{"compound": "ordered WSe₁.₅Te₀.₅", "space_group": "Pmn2₁, #31", "method": "GW (G0W0 from PBEsol)", "computed direct band gap [eV]": 1.117}
{"compound": "SrAl2SnO6", "space_group": "I-42m", "method": "r²SCAN", "computed direct band gap [eV]": 1.494}
{"compound": "ordered PbS₀.₅Se₀.₅", "space_group": "P3m1, #156", "experimental value": "PbS0.5Se0.5 (alloy, Fm-3m): band gap = 0.33 eV (300 K)", "method": "r²SCAN", "computed direct band gap [eV]": 1.519}
{"compound": "hafnium(IV) chloride", "space_group": "P2/c, #13", "method": "LDA", "computed direct band gap [eV]": 3.613}